Calculated properties

PBEsol run on VSnO4 in Cmmm, #65 finished: atomic volume = 11 Å³ per atom
PBE run on Mg4PdZn in C2/m, #12 finished: atomic volume = 19 Å³ per atom
PET-MAD-S 1.6 (machine-learned potential) run on WMo2Si6 in C222, #21 finished: atomic volume = 13 Å³ per atom
MACE-MPA-0 (machine-learned potential) run on Rb3TaO8 in I-42m, #121 finished: atomic volume = 18 Å³ per atom; vs experimental value: volume = 16.76 Å³/atom (diffraction)